Measurements on Fe2Sc (P63/mmc) find a saturation moment per atom of 0.7733 μB (powder, 4 K, magnetometry). MgCu2-type Fe2Sc was studied in DFT-PBE, where its net magnetic moment equals 0.90 μB per atom.